Heusler TiCo2Al (Fm-3m) by DFT (LDA) → net magnetic moment 0.17 μB per atom [measured: saturation moment per atom 0.1875 μB (5 K, SQUID magnetometry)]
SrLaInO4 (No. 107) by DSH → calculated band gap 5.50 eV
cubic LaGaO3 by rSCAN → volume 11.8 Å³ per atom [measured: LaGaO3 (Pnma): volume 11.74 Å³/atom (diffraction)]
Mn2FeAs (No. 216) by DFT-r2SCAN (remark: doubtful) → density of states within about 0.2 eV of the Fermi level 0.431 states/eV per atom, mean Fermi velocity 2.756 10⁵ m/s, spin polarisation near the Fermi level 97.75 %, largest spin moment on one atom 3.010 μB
Pb2SnZnTe4 (No. 123) by PET-MAD-S 1.6 (machine-learned potential) → volume 31.9 Å³ per atom
La4AuAg2In (No. 166) by DFT-PBEsol → formation energy -0.44 eV per atom
In2Te5 (Cmc21) by r²SCAN+rVV10 → calculated band gap 0.96 eV
In2Al5As6Sb (No. 160), +1.5% axial strain in the [1-100] direction by DFT-r2SCAN → volume 25.4 Å³ per atom
LaInSeTe (No. 160) by WC → calculated band gap 0.90 eV
Cs2NaGaBr6 (Fm-3m) by DFT-HSE06 → volume 33.5 Å³ per atom
CSe2 (No. 166) by HSE06+D3 → calculated smallest direct gap 3.405 eV, hole mass (harmonic mean over directions) 0.966 m_e, elastic constant C11 4.88 GPa, elastic constant C12 4.07 GPa, elastic constant C13 0.60 GPa, elastic constant C33 8.37 GPa
Co4N (Pm-3m) by DFT (LDA) → density of states within about 0.2 eV of the Fermi level 1.317 states/eV per atom, spin polarisation near the Fermi level -74.81 %, largest spin moment on one atom 1.762 μB [measured: Co4N (Pm-3m): ordered moment 1.48 μB (film, for Co, 300 K, XMCD)]
Cr3Se4 (P-1), -1.5% biaxial strain in the (001) plane by DFT-PBEsol → net magnetic moment 0.00 μB per atom
Sn4GeTe5 (I4/mmm), +3% uniaxial strain along [001] by DFT-HSE06 → calculated band gap 0.34 eV
Ge4SeTe3 (Pm), at 6 GPa by DFT (LDA) → volume 22.6 Å³ per atom
Cs4RbAuO2Se (P4/mmm) by DFT-PBEsol → elastic constant C33 54.96 GPa, elastic constant C44 5.59 GPa, Poisson's ratio (Hill average) 0.326, longitudinal speed of sound in a polycrystal 2.637 km/s, transverse speed of sound in a polycrystal 1.341 km/s, elastic Debye temperature 136.3 K